DFT results

## Ba2TaO3N in Cmme
r2SCAN results
density: 7.53 g/cm³
energy above competing phases: -61 meV/atom
cohesive energy: 6.37 eV/atom

## AgY2CuTe4 in P3m1
r2SCAN+rVV10 results
formation energy: -1.05 eV per atom

## SrHgHf2O6 in R32
r2SCAN+rVV10 results
volume: 13.2 Å³ per atom

## Sc2Fe3Co in R-3m
PBE results
volume: 14.2 Å³ per atom

## Li2AuF6 in C2/m
r2SCAN results
magnetic moment: 0.00 μB per atom

## NaAcF4 in P3
r2SCAN0 results
formation energy: -4.10 eV per atom

## (C4H8O2)(C2Cl2) in C2/m
r2SCAN+D4 results
formation energy: -0.13 eV per atom

## Li2Si2O5 in I222
r2SCAN results
volume: 11.0 Å³ per atom
measured: Li2Si2O5 (Ccc2): volume = 11.23 Å³/atom (293 K, diffraction)